With DFT-PBE, we obtain for orthorhombic titanium monoboride (Pnma) (+3% biaxial strain in the (100) plane) an a-axis length of 6.030 Å, a b of 3.143 Å, a unit-cell edge length c of 4.705 Å, a ρ_calc of 4.370 g/cm3, a nearest-neighbor distance averaged over all atoms of 2.107 Å and a shortest Ti nearest-neighbour distance of 2.371 Å. Experimentally, TiB (Pnma) has a = 6.14, c = 4.57 Å (polycrystal, Debye-Scherrer X-ray powder diffraction, on the paper's own axes). Experimentally, unstrained TiB (Pnma) has a density of 4.5 g/cm³.
With SevenNet-l3i5 (machine-learned potential), we obtain for Co2CS (Pmn21) (-1% biaxial strain in the (010) plane) (remark: doubtful: it relaxed to a cell whose proportions differ from the given one's by over 8%) an atomic volume of 10.9 A^3/atom.
Calculations on trigonal calcium phosphide (P-3m1) (+2% uniaxial strain along [11-20], other dimensions held) with DFT-PBEsol yield a lowest zone-center optical phonon frequency (negative if imaginary) of 140.1 cm⁻¹, a ⟨ε_∞⟩ of 7.874 and a n_∞ (orientational average) of 2.806.
With DFT (LDA), we obtain for CsSrBr3 (Cm) an effective mass of electrons of 0.33 mₑ.
Calculations on trigonal AlAsGa2P2 (P3m1) (-3.6% biaxial strain in the (0001) plane, other dimensions held) with DFT-PBE yield an effective mass of electrons of 0.35 mₑ.
Calculations on tetragonal ordered PbHf0.5Ti0.5O3 (P4/mmm) (started as Pmmm) with DFT-PBEsol yield an energy per atom referenced to the P4/mmm structure of 0.00 meV atom⁻¹.
With DFT-PBE, we obtain for BaFe2PbO6 (P4/mmm) (-1.6% biaxial strain in the (001) plane) (remark: doubtful) an elastic strain energy of 4.713 meV atom⁻¹.
With LDA+U, we obtain for monoclinic N2OSiZr (P21) (remark: doubtful) an effective mass of electrons of 3.63 mₑ.
Calculations on trigonal AlN2P (P3m1) with r²SCAN+D3(BJ) yield an electronic density of states near the Fermi level (within about 0.4 eV) of 0.145 states/eV per atom.
Calculations on CoPdSi2 (P4/mmm) with PET-OMat-S (machine-learned potential) yield a Hill-averaged shear modulus G_H of 23.85 GPa, an aggregate Young's modulus Y (VRH) of 68.28 GPa, an elastic stiffness c11 of 206.0 GPa, an elastic stiffness c12 of 151.4 GPa, an elastic stiffness c13 of 142.3 GPa and an elastic stiffness c33 of 207.7 GPa.
With PET-OMAD-S (machine-learned potential), we obtain for orthorhombic ordered Sn0.125Si0.875 (Pmm2) a lowest zone-center optical phonon frequency (negative if imaginary) of 70.37 cm⁻¹.
Calculations on tetragonal ordered Ba0.5Sr0.5TiO3 (I4mm) (+1.5% uniaxial strain along [100]) with DFT-PBEsol yield a unit-cell edge length c of 7.881 Å, a ρ_calc of 5.615 g/cm3, a nearest-neighbor distance averaged over all atoms of 2.093 Å, a shortest O nearest-neighbour distance of 1.880 Å, a first-shell O bond distance (max.) of 2.061 Å and a mean ε_trans of -0.436 %.
Calculations on rhombohedral ordered Sc0.5In0.5N (R-3m) (-2.4% biaxial strain in the (0001) plane) with DFT-PBEsol yield a lowest zone-center optical phonon frequency (negative if imaginary) of 140.2 cm⁻¹ and a ⟨ε_∞⟩ of 8.908.
Calculations on Ge6TeSe5 (Cm) (+1.2% uniaxial strain along [001]) with MACE-MPA-0 (machine-learned potential) yield an elastic strain energy of 0.388 meV atom⁻¹ and a σ_uniaxial (tensile > 0) of 0.399 GPa.
Calculations on SnGe3O8 (Cmmm) with DFT-PBEsol yield an effective mass of electrons of 0.16 mₑ.
Calculations on tetragonal BaNiSnTe4 (I-4) (+1.5% biaxial strain in the (001) plane) with PET-MAD-S 1.6 (machine-learned potential) yield an atomic volume of 32.0 A^3/atom.